DFT results

* delafossite AgAlO2 (R-3m), at 6 GPa: vdW-DF volume 11.4 A^3/atom [expt.: AgAlO2 (P63/mmc) at ambient pressure: volume = 11.09 Å³/atom (diffraction)]
* hexagonal Sb₂Te, (101̄0) biaxial strain, ε∥ = +1.5%, ε⊥ = 0: r2SCAN+D3(BJ) density of states N(E) averaged over approximately EF ± 0.2 eV 0.060 states/eV per atom, elastic strain energy 3.451 meV per atom, mean in-plane stress σ∥ (positive = tensile) 1.137 GPa
* tetragonal Al₃NP₂ (P4̄m2, #115): LDA (remark: doubtful) directional harmonic mean hole mass ⟨1/mh*⟩⁻¹ 0.342 m0
* tetragonal HfZn₂Si (P4/mmm, #123): HSE06 incompressibility 116 GPa
* monoclinic Pb₂Cd₂SeTe₃ (Pm, #6): PBEsol ΔHf -0.34 eV/atom
* orthorhombic Cd₃S₂Se (Immm, #71): PBEsol lowest zone-centre optic mode frequency (negative when imaginary) 53.72 1/cm
* Pb2CdS2Se (P-3m1), at 2 GPa: r2SCAN volume change -2.949 %
* tetragonal ordered Mg₀.₂Cd₀.₈Se (I4̄, #82): HSE06 maximum phonon frequency at Γ (simulation cell) 272.3 1/cm
* MgH2CdO2Cl2 (P3m1): LDA (remark: doubtful: it includes the strain energy of another functional's geometry) ΔHf -1.68 eV/atom
* trigonal CMo₂ (P3̄m1, #164), (101̄0) biaxial strain, ε = -1.5%: HSE06 density of states N(E) averaged over approximately EF ± 0.2 eV 0.367 states/eV per atom, mean magnitude of the group velocity on the Fermi surface 7.894 10⁵ m/s, elastic strain energy 11.60 meV per atom, mean in-plane stress σ∥ (positive = tensile) -10.28 GPa
* tetragonal KAgO (P4/nmm, #129): TASK (remark: doubtful) directional harmonic mean hole mass ⟨1/mh*⟩⁻¹ 2.543 m0
* Pt7Ag (Fm-3m), on the lattice of Pt7Ni: HSE06 lowest zone-centre optic mode frequency (negative when imaginary) 94.41 1/cm
* monoclinic VB₃ (C2/m, #12): BEEF-vdW density of states N(E) averaged over approximately EF ± 0.2 eV 0.187 states/eV per atom
* purple plague (AuAl₂), (111) biaxial strain, ε = -0.5%: EAM (force field) volume 20.2 A^3/atom [expt.: unstrained AuAl2 (Fm-3m): volume = 18.00 Å³/atom (diffraction)]
* alpha-calcium fluoride: r2SCAN static dielectric constant κ 7.2 [expt.: static permittivity = 6.79 (fluorite, radio frequency)]
* ZrTiTe4 (P2/m): optB88-vdW theoretical electronic band gap 0.00 eV
* trigonal Ta₅W (P3̄m1, #164): HSE06 lowest zone-centre optic mode frequency (negative when imaginary) 105.6 1/cm
* monoclinic Mg₄Cu₃AgAl₄ (P2/m, #10): EAM (force field) Hill shear modulus 26.09 GPa, Young's modulus (Voigt–Reuss–Hill average) 70.86 GPa, maximum phonon frequency at Γ (simulation cell) 357.9 1/cm, enthalpy of mixing ΔH_mix from the Imma end members MgCuAl and MgAgAl 0.326 meV per atom, Poisson's ratio from the Hill-averaged bulk and shear moduli 0.358, longitudinal sound speed in the polycrystalline material 5.408 km s⁻¹
* trigonal BaCa₂I₆ (P3̄1m, #162): r2SCAN density 3.905 g/cm3, mean nearest-neighbor separation 3.175 Å, lattice parameter along the a axis 8.015 Å, lattice parameter c 7.481 Å, mean I–neighbor distance (3 nearest neighbors) 3.249 Å
* IrNiPb4 (P4/mmm): PBEsol c33 139.5 GPa, c44 15.86 GPa, Poisson's ratio from the Hill-averaged bulk and shear moduli 0.371, longitudinal sound speed in the polycrystalline material 3.010 km s⁻¹, polycrystalline shear wave velocity 1.363 km s⁻¹, Debye temperature from elastic constants 160.1 K
* cubic La₄O (Pm3̄m, #221): MACE-MPA-0 (machine-learned potential) lowest zone-centre optic mode frequency (negative when imaginary) 70.13 1/cm
* trigonal Ca₂Al₂S₂Se₃ (P3̄m1, #164): LDA incompressibility 39 GPa
* tetragonal FeCoS₂ (P4̄m2, #115), lattice fixed to that of MnCoS₂: rev-vdW-DF2 density of states N(E) averaged over approximately EF ± 0.2 eV 0.481 states/eV per atom, mean magnitude of the group velocity on the Fermi surface 3.437 10⁵ m/s
* orthorhombic yttrium orthoaluminate, (001) biaxial strain, ε∥ = -2.4%, ε⊥ = 0: PBEsol (remark: without LO-TO splitting) highest-frequency Γ mode without LO–TO splitting 777 1/cm